At the MS2 level, cassiterite (SnO2) shows a volume of 12 Å³/atom. In experiments on SnO2 (P42/mnm), the volume is 11.91 Å³/atom (diffraction).
At the PBE level, InSc2BN4 (space group I-4m2) shows a volume of 11 Å³/atom.
At the PBE level, Fe4Co3Ni (space group P4/mmm) shows a volume of 12 Å³/atom.
According to PET-MAD-S 1.6 (machine-learned potential), HfZrH4 (space group P4/mmm) has a volume of 9 Å³/atom.
According to PBEsol, Pd3Nb2Se8 (space group Pbam) (-2.4% uniaxial strain along [100]) has a volume of 22 Å³/atom.
At the WC level, MgIn (space group Pm-3m) shows a volume of 23 Å³/atom. As measured, MgIn (P4/mmm) has a volume of 23.03 Å³/atom (diffraction).
At the MACE-MPA-0 (machine-learned potential) level, Na5InGe2 (space group P21/m) (+0.8% uniaxial strain along [100]) shows a volume of 28 Å³/atom.
According to PBEsol, InBSb2 (space group P-4m2) (+3% biaxial strain in the (100) plane) has a volume of 26 Å³/atom.